With DFT (PBE), we obtain for ordered In0.5Ga0.5P0.5Sb0.5 (space group No. 156) (biaxially strained by +2.4% in the (0001) plane) a volume of 29.2 Å³/atom. In the lab, LiGaO2 (R-3m) shows a = 2.911, c = 14.466 Å (powder). In the lab, LiGaO2 (orthorhombic, Pna21) shows a density of 4.175 g/cm³. With DFT (PBEsol), we obtain for alpha-lithium gallate a lattice constant a of 2.916 Å, a lattice constant c of 14.43 Å, a density of 5.094 g/cm³, a mean distance to the nearest neighbour of 2.038 Å, a shortest distance from Ga to its first shell of neighbours of 2.004 Å and a longest distance from Ga to its first shell of neighbours of 2.004 Å. Calculations on Mg3Zn3S4Se2 (space group No. 8) with DFT (PBEsol) yield an energy of formation of -0.93 eV/atom. Calculations on ordered Ti2In0.5Al0.5P (space group No. 187) with DFT (PBE) yield a density of states within about 0.2 eV of the Fermi level of 0.452 states/eV per atom. With HSE06@PBE, we obtain for RbAuSe (space group No. 63) (biaxially strained by +4.5% in the (001) plane) a calculated smallest direct gap of 2.848 eV. With LAK, we obtain for InN (space group P63/mmc) (remark: doubtful: it includes the strain energy of another functional's geometry) an energy relative to the wurtzite structure of 410.1 meV/atom. With PET-MAD-S 1.6 (machine-learned potential), we obtain for ordered Si0.5Sn0.5 (space group No. 160) an energy of formation of 0.19 eV/atom. Calculations on silver (space group No. 229) with DFT (PBE) (remark: doubtful) yield a density of states within about 0.2 eV of the Fermi level of 0.288 states/eV per atom. With rev-vdW-DF2, we obtain for Sc2Ge2Te5 (space group No. 164) (ε_[11-20] = +1.2%, uniaxial) an energy relative to the unstrained cell of 0.794 meV/atom and a uniaxial stress, positive in tension of 0.772 GPa. Calculations on BaCuTiO4 (space group No. 107) (under an applied pressure of 8 GPa) with DFT (PBEsol) yield a change in volume of -4.726 %. Calculations on a freestanding sheet of ordered Hf0.5Zr0.5Se2 (strained +3% along both in-plane axes) with DFT (PBEsol) yield an ionization energy of 5.77 eV. With DFT (PBEsol), we obtain for La2RuScO6 (space group No. 123) a density of 6.909 g/cm³, a mean distance to the nearest neighbour of 2.138 Å, a lattice constant a of 3.962 Å, a lattice constant c of 7.958 Å and a mean distance from the Ru site to its 6 nearest neighbours of 1.975 Å. Calculations on Na2PtO2 (space group No. 71) (biaxially strained by +2.4% in the (001) plane) with HSE06@PBE yield a calculated band gap of 2.91 eV. Experiment gives Cs2SnI6 (Fm-3m) a volume of 43.67 Å³/atom (293 K, diffraction). Calculations on vacancy-ordered double perovskite cesium tin(IV) iodide with DFT (PBE) yield a volume of 48.5 Å³/atom. With SevenNet-l3i5 (machine-learned potential), we obtain for LaNbO3 (space group No. 221) an energy of formation of -2.65 eV/atom. Calculations on W2MoGe2Si4 (space group Cm) (-1.5% uniaxial strain along [010]) with rev-vdW-DF2 yield a density of states within about 0.2 eV of the Fermi level of 0.150 states/eV per atom.